Calculated properties

HSE06@PBE predicts that BiSbSeTe2 [R3m, no. 160] (remark: doubtful: the gap is so narrow that the bands may be crossed or inverted) has a calculated band gap of 0.04 eV.
DFT (r2SCAN) predicts that Bi-site Sn (Sn_Bi) (next to 3 Sb) in Bi5Sb3 [R3m, no. 160] (dopant: Sn, 10%) has a lattice constant a of 8.898 Å, a lattice constant c of 11.99 Å, a mean distance from the doped site to its 3 nearest neighbours of 2.954 Å and a change in volume per atom of -2.019 %.
DFT (PBE) gives the (1 1 0) face of Fe2CoPd [P4/mmm, no. 123] (film thickness 7.6 Å) (remark: doubtful: it includes the strain energy of another functional's geometry) a surface energy of 2.22 J/m².
r2SCAN+rVV10 predicts that a sheet of α-SnO [P4/nmm] (1 layer) has a cleavage energy of 0.50 J/m².
DFT (PBEsol) gives In-site Mg (Mg_In) (next to 12 In) in AuAg4In3 [P-6m2, no. 187] (1/12 substitution) a lattice constant a of 3.029 Å, a lattice constant c of 19.54 Å, a mean distance from the doped site to its 12 nearest neighbours of 3.202 Å and a change in volume per atom of -0.854 %.
PBE+D3(BJ) predicts that a 2D slab of BiSb3S3Te3 [Cm, no. 8] (2-layer slab) has a calculated band gap of 0.26 eV.
DFT (PBEsol) predicts that the (11-20) face of YAl3N4 [P3m1, no. 156] (film thickness 8.2 Å) has an electron affinity of 2.43 eV.
DFT (PBE) gives the (10-10) face of LiCu2Sn [P6_3/mmc, no. 194] (film thickness 10.9 Å) a work function of 4.34 eV.
DFT (PBEsol) predicts that the (010) surface of MoAg [P21/m] (8.2 Å film) has a density of states within about 0.2 eV of the Fermi level of 0.605 states/eV per atom.
DFT (PBE) predicts that LiNbO3 [C2/m] (remark: doubtful: it includes the strain energy of another functional's geometry) has a formation energy of -2.49 eV per atom. Measurements on LiNbO3 (rhombohedral, R3c) find a formation enthalpy of -1342 kJ/mol (powder, 298 K, oxide melt solution calorimetry with thermochemical cycle).
HSE06@PBE predicts that the (10-10) face of wurtzite cadmium telluride (film thickness 15.7 Å) has an electron affinity of 3.67 eV. As measured, CdTe (F-43m) has an electron affinity of 4.28 eV (p-type).
LDA (VWN) gives a 2D slab of platinum disulfide (PtS2) [P-3m1, no. 164] (2-layer slab) a calculated band gap of 0.69 eV. When PtS2 (1T layered, P-3m1) is measured, the band gap is 1.03 eV (few layers, film, 3.8 nm, 77 K, STS).